| formula | space group | case | measured | method | remark | result |
|---|---|---|---|---|---|---|
| tetragonal CrBaSb$_{2}$ | I4/mmm, tetragonal | -1.2% uniaxial strain along [100] | - | PBE | - | cell length c 25.10 Å; ρ$_{calc}$ 5.963 g cm⁻³; average nearest-neighbor distance 3.031 Å; distance from antimony to the closest atom in its first coordination shell 2.742 Å; longest center-to-vertex distance in the Sb coordination polyhedron 3.099 Å; average transverse strain 0.404 % |
| tetragonal Ru$_{2}$Sr$_{3}$O$_{7}$ | - | +2% uniaxial strain along [100] | unstrained Ru2Sr3O7 (I4/mmm): a = 3.88, c = 20.68 Å | PBE | - | cell length c 20.34 Å; ρ$_{calc}$ 5.877 g cm⁻³; average nearest-neighbor distance 2.136 Å; distance from strontium to the closest atom in its first coordination shell 2.444 Å; longest center-to-vertex distance in the Sr coordination polyhedron 2.843 Å; average transverse strain -0.392 % |
| EuFe2PAs | I4mm | -1.6% uniaxial strain along [100] | - | PBE | - | cell length c 10.84 Å; ρ$_{calc}$ 7.624 g cm⁻³; average nearest-neighbor distance 2.398 Å; distance from europium to the closest atom in its first coordination shell 3.132 Å; longest center-to-vertex distance in the Eu coordination polyhedron 3.886 Å; average transverse strain 0.763 % |
| orthorhombic NaIO$_{2}$Br$_{2}$ | Cmcm, orthorhombic | - | - | PBEsol | doubtful | cell length c 8.925 Å |
| corundum-type V$_{2}$O$_{3}$ | - | +2% uniaxial strain along [1-100] | unstrained V2O3 (R-3c): density = 4.87 g/cm³ (293 K); unstrained V2O3 (corundum, R-3c): c = 14.002 Å (298 K) | PBE | - | cell length c 14.06 Å; ρ$_{calc}$ 5.015 g cm⁻³; average nearest-neighbor distance 1.973 Å; distance from oxygen to the closest atom in its first coordination shell 1.971 Å; longest center-to-vertex distance in the O coordination polyhedron 2.056 Å; average transverse strain -0.622 % |
| trigonal Rh$_{3}$Si$_{2}$ | P$\bar{3}$m1, trigonal | +1.5% biaxial strain in the (10-10) plane | - | PBEsol | - | cell length c 5.147 Å; ρ$_{calc}$ 8.629 g cm⁻³; average nearest-neighbor distance 2.381 Å; distance from rhodium to the closest atom in its first coordination shell 2.356 Å; longest center-to-vertex distance in the Rh coordination polyhedron 2.903 Å; out-of-plane strain normal to (10$\bar{1}$0) -1.370 % |
| tetragonal Pb$_{3}$NiP$_{4}$ | I$\bar{4}$2m, tetragonal | -2% biaxial strain in the (100) plane | - | PBE | - | cell length c 11.67 Å; ρ$_{calc}$ 6.493 g cm⁻³; average nearest-neighbor distance 2.376 Å; distance from lead to the closest atom in its first coordination shell 2.693 Å; longest center-to-vertex distance in the Pb coordination polyhedron 2.728 Å; out-of-plane strain normal to (100) 2.422 % |
| tetragonal PdPt$_{2}$Fe$_{9}$ | P4/mmm, tetragonal | +1.5% biaxial strain in the (100) plane | - | PBE | - | cell length c 11.53 Å; ρ$_{calc}$ 10.62 g cm⁻³; average nearest-neighbor distance 2.605 Å; distance from iron to the closest atom in its first coordination shell 2.605 Å; longest center-to-vertex distance in the Fe coordination polyhedron 2.692 Å; out-of-plane strain normal to (100) -2.844 % |
| tetragonal ordered Ge$_{0.5}$Si$_{2.5}$N$_{4}$ | I$\bar{4}$, tetragonal | +1% biaxial strain in the (110) plane | - | r2SCAN | - | cell length c 6.599 Å; ρ$_{calc}$ 3.869 g cm⁻³; average nearest-neighbor distance 1.752 Å; distance from silicon to the closest atom in its first coordination shell 1.730 Å; longest center-to-vertex distance in the Si coordination polyhedron 1.771 Å; out-of-plane strain normal to (110) -0.549 % |
| tetragonal K$_{2}$Si$_{2}$O$_{5}$ | I4$_{1}$/a, tetragonal | +2% biaxial strain in the (110) plane | unstrained K2Si2O5 (amorphous): density = 2.468 g/cm³ | PBEsol | - | cell length c 7.844 Å; ρ$_{calc}$ 2.381 g cm⁻³; average nearest-neighbor distance 1.829 Å; distance from potassium to the closest atom in its first coordination shell 2.576 Å; longest center-to-vertex distance in the K coordination polyhedron 2.662 Å; out-of-plane strain normal to (110) -2.382 % |
| delafossite TaAgN$_{2}$ | - | +0.5% biaxial strain in the (11-20) plane | unstrained TaAgN2 (R-3m): a = 3.141, c = 18.81 Å (powder) | r2SCAN | - | cell length c 19.00 Å; ρ$_{calc}$ 9.692 g cm⁻³; average nearest-neighbor distance 2.102 Å; distance from silver to the closest atom in its first coordination shell 2.111 Å; longest center-to-vertex distance in the Ag coordination polyhedron 2.111 Å; out-of-plane strain normal to (11$\bar{2}$0) -0.249 % |
| tetragonal Al$_{4}$ZnPd | I422, tetragonal | +1.2% biaxial strain in the (100) plane | - | PBE | - | cell length c 5.081 Å; ρ$_{calc}$ 4.717 g cm⁻³; average nearest-neighbor distance 2.628 Å; distance from palladium to the closest atom in its first coordination shell 2.541 Å; longest center-to-vertex distance in the Pd coordination polyhedron 2.682 Å; out-of-plane strain normal to (100) -1.541 % |
| hexagonal InScO$_{3}$ | P6$_{3}$/mmc, hexagonal | +3% biaxial strain in the (10-10) plane | - | PBEsol | - | cell length c 12.91 Å; ρ$_{calc}$ 5.242 g cm⁻³; average nearest-neighbor distance 2.092 Å; distance from indium to the closest atom in its first coordination shell 2.199 Å; longest center-to-vertex distance in the In coordination polyhedron 2.280 Å; out-of-plane strain normal to (10$\bar{1}$0) -2.925 % |
| trigonal ordered WSe$_{1.25}$Te$_{0.75}$ | P3m1, trigonal | -2.25% uniaxial strain along [1-100] | - | PBE+D3(BJ) | - | cell length c 26.40 Å; ρ$_{calc}$ 9.919 g cm⁻³; average nearest-neighbor distance 2.572 Å; distance from tungsten to the closest atom in its first coordination shell 2.527 Å; longest center-to-vertex distance in the W coordination polyhedron 2.715 Å; average transverse strain 0.382 % |
| rhombohedral Fe$_{3}$Co$_{3}$LiGe$_{4}$ | R3m, rhombohedral | +0.5% biaxial strain in the (11-20) plane | - | PBE | - | cell length c 19.21 Å; ρ$_{calc}$ 7.637 g cm⁻³; average nearest-neighbor distance 2.425 Å; distance from germanium to the closest atom in its first coordination shell 2.398 Å; longest center-to-vertex distance in the Ge coordination polyhedron 2.572 Å; out-of-plane strain normal to (11$\bar{2}$0) -0.339 % |
| tetragonal In$_{4}$BaSi$_{3}$ | P4/mmm, tetragonal | +1.6% uniaxial strain along [100] | - | PBE | - | cell length c 9.294 Å; ρ$_{calc}$ 5.344 g cm⁻³; average nearest-neighbor distance 2.869 Å; distance from barium to the closest atom in its first coordination shell 3.577 Å; longest center-to-vertex distance in the Ba coordination polyhedron 3.819 Å; average transverse strain -0.712 % |
| rhombohedral HfBi$_{2}$NiO$_{6}$ | R3, rhombohedral | - | - | PBEsol | doubtful | cell length c 14.06 Å; average distance from the Hf site to its 6 nearest neighbors 2.089 Å |
| tetragonal TiBaO$_{3}$ | P4mm, tetragonal | - | a = 3.992, c = 4.036 Å (tetragonal, bulk) | PBE | doubtful | cell length c 4.181 Å |
| tetragonal Ni$_{3}$Co$_{3}$Sb$_{2}$ | P4mm, tetragonal | +0.5% uniaxial strain along [100] | - | PBEsol | - | cell length c 7.302 Å; ρ$_{calc}$ 10.08 g cm⁻³; average nearest-neighbor distance 2.573 Å; distance from cobalt to the closest atom in its first coordination shell 2.560 Å; longest center-to-vertex distance in the Co coordination polyhedron 2.601 Å; average transverse strain -0.160 % |
| chalcopyrite AlCuS$_{2}$ | - | +4.5% uniaxial strain along [100] | unstrained AlCuS2 (chalcopyrite, I-42d): a = 5.32, c = 10.43 Å (298 K), density = 3.47 g/cm³ | PBE | - | cell length c 10.39 Å; ρ$_{calc}$ 3.357 g cm⁻³; average nearest-neighbor distance 2.305 Å; distance from aluminum to the closest atom in its first coordination shell 2.291 Å; longest center-to-vertex distance in the Al coordination polyhedron 2.292 Å; average transverse strain -1.599 % |
| trigonal HfSSe | P$\bar{3}$m1, trigonal | - | c = 6.006 Å (CdI2 type) | PBE+D3(BJ) | doubtful | cell length c 11.84 Å |
| tetragonal ordered Ca$_{0.5}$Sr$_{0.5}$TiO$_{3}$ | P4mm, tetragonal | - | - | PBE | doubtful | cell length c 8.038 Å |
| trigonal Ga$_{2}$AlLi$_{2}$As | P3m1, trigonal | +1.5% biaxial strain in the (10-10) plane | - | PBEsol | - | cell length c 6.870 Å; ρ$_{calc}$ 3.872 g cm⁻³; average nearest-neighbor distance 2.648 Å; distance from lithium to the closest atom in its first coordination shell 2.757 Å; longest center-to-vertex distance in the Li coordination polyhedron 3.105 Å; out-of-plane strain normal to (10$\bar{1}$0) -1.157 % |
| tetragonal ordered Hf$_{0.25}$Zr$_{0.5}$Ti$_{0.25}$O$_{2}$ | I$\bar{4}$, tetragonal | +1% uniaxial strain along [110] | - | PBEsol | - | cell length c 10.37 Å; ρ$_{calc}$ 6.846 g cm⁻³; average nearest-neighbor distance 1.973 Å; distance from hafnium to the closest atom in its first coordination shell 2.036 Å; longest center-to-vertex distance in the Hf coordination polyhedron 2.051 Å; average transverse strain -0.520 % |